Simulation summary

Hg$_4$N$_2$ICl (P6$_3$/mmc) was studied in PET-OMat-S (machine-learned potential), where its shear modulus (Hill average) equals 15.42 GPa, its Young's modulus (Hill average) equals 41.63 GPa, its elastic constant C11 equals 64.19 GPa, its elastic constant C12 equals 31.23 GPa, its elastic constant C13 equals 35.27 GPa and its elastic constant C33 equals 90.06 GPa.
A (11$\bar{2}$0) slab of CdZn$_2$S$_2$Te (P3m1) (10.2 Å film) was studied in PBEsol+D3(BJ), where its ionization energy equals 5.39 eV.
A neutral native rhodium interstitial in Zr$_6$RhSb$_2$ (P31m) (27-atom cell, from the pure elements) was studied in PET-OMat-S (machine-learned potential), where its formation energy equals 1.23 eV.
InAl$_3$Ga$_2$Se$_5$S (Cm) was studied in r2SCAN-L (remark: doubtful: it includes the strain energy of another functional's geometry), where its energy of mixing from InGa5Se5S and InAl5Se5S in the Cm structure equals -20.09 meV/atom.
A thin (110)-oriented layer of Pd$_8$Te (about 12 Å thick, with Pt for the outermost Pd) was studied in HSE06, where its density of states within about 0.2 eV of the Fermi level equals 0.690 states/eV per atom.
Within HISS+SOC, a (100) slab of CaAg$_3$In (I4mm) (4.1 Å film) is found to have a computed band gap of 0.00 eV.
A (110) slab of FeCo$_5$ (P4/mmm) (3.5 Å film) was studied in PBEsol, where its surface energy equals 2.88 J/m2.
Experiment gives ErMn2Si2 (I4/mmm) an ordered moment of 8.9 μB (for Er, 1.8 K, neutron powder diffraction). Within HSE06, ErMn2Si2 (I4/mmm) is found to have a density of states within about 0.2 eV of the Fermi level of 0.745 states/eV per atom, a spin polarisation near the Fermi level of -38.76 % and a largest spin moment on one atom of 3.312 μB.